According to HISS, the (111) surface plane of Cs₂CeCl₆ (dicesium cerium hexachloride) [Fm3̄m, no. 225] (12.2 Å film) has a calculated E_gap of 4.01 eV.

According to HSEsol, a neutral vacancy on the In sublattice (V_In) in InAlI₄ [P2₁/m, no. 11] (24-atom cell) has a calculated largest energy gap near the Fermi level of 2.641 eV, a calculated energy gap between occupied and unoccupied states of 0.703 eV, a total magnetic moment per cell of 1 Bohr magnetons and a largest single-site spin moment (m_max) of 0.343 Bohr magnetons.

At the DFT-PBEsol level, Au2ZnSiSe4 [Pmn21] shows a V/N of 23.2 Å³/atom.

According to GLLB-SC, MgCd₄S₃TeSe [Pm, no. 6] has an electron effective mass m* of 0.17 m0.

At the HSE06+D3(BJ) level, a two-dimensional crystal of 4H(a)-tantalum(IV) selenide (2 layers) shows a workfunction of 5.61 eV. Experiment gives TaSe2 (P63/mmc) a work function of 5.5 eV (film, 4 layers, in-situ ultraviolet photoemission).

At the DFT-HSE06 level, the (101̄1) surface plane of Au₃AgSn₃ [R3̄, no. 148] (12.9 Å film) shows a workfunction of 4.33 eV.

According to r²SCAN+D3(BJ)-ATM, W substituting for In in CuAu-ordered CuInS2 [P-4m2] (1 in 8) (remark: doubtful: it includes the strain energy of another functional's geometry) has a substitution energy E_sub of 2.52 eV.

At the DFT-HSE06 level, the (101) surface plane of Ti₃MoCu₂ [P4/mmm, no. 123] (11.8 Å film) (remark: doubtful: the k-mesh, or the interpolation on it, may be too coarse) shows a density of states within about 0.2 eV of the Fermi energy of 0.685 states/eV per atom.

At the DFT (LDA) level, the (110) surface plane of Zr₃S [I4̄, no. 82] (15.2 Å film) shows a density of states within about 0.2 eV of the Fermi energy of 0.934 states/eV per atom.

According to DFT-PBEsol, Ga incorporated on the vanadium sublattice (Ga_V) in tetragonal zircon bismuth orthovanadate (1 in 6) (remark: doubtful: two programs disagree under PBEsol) has a substitution energy E_sub of 6.11 eV.

At the DFT-PBEsol level, Ti₄SiC₂Sb [P6̄m2, no. 187] shows a V/N of 13.6 Å³/atom.

According to r²SCAN+rVV10, a neutral Pd-on-Ni antisite in WPdNi2Ge2 [P4mm] (24-atom cell) has a density of states within about 0.4 eV of the Fermi energy of 0.647 states/eV per atom.